First-principles data

Task: estimate the DFT (PBEsol) result for Ni2Be3Si (P-3m1).
Answer: cell volume per atom 9 A^3/atom

Q: What does r2SCAN meta-GGA give for LaCoN (P4_2/mmc)?
A: The cell volume per atom is 17 A^3/atom.

In the lab, K2Sb4S7 (C2/c) shows a volume of 27.20 Å³/atom (diffraction).
Task: estimate the r2SCAN+rVV10 result for K2Sb4S7 (C2/c).
Answer: cell volume per atom 27 A^3/atom

Q: What does r2SCAN meta-GGA give for Ni2CrWO8 (Pmmn)?
A: The cell volume per atom is 12 A^3/atom.